Within PBEsol, rhombohedral Ni₃TeO₆ (nickel orthotellurate) (space group R3, rhombohedral) (biaxial ε∥ = -1%, (0001) plane) is found to have a volume of 10.1 Å³ per atom. Experimentally, unstrained Ni3TeO6 (R3) has a volume of 10.34 Å³/atom (diffraction).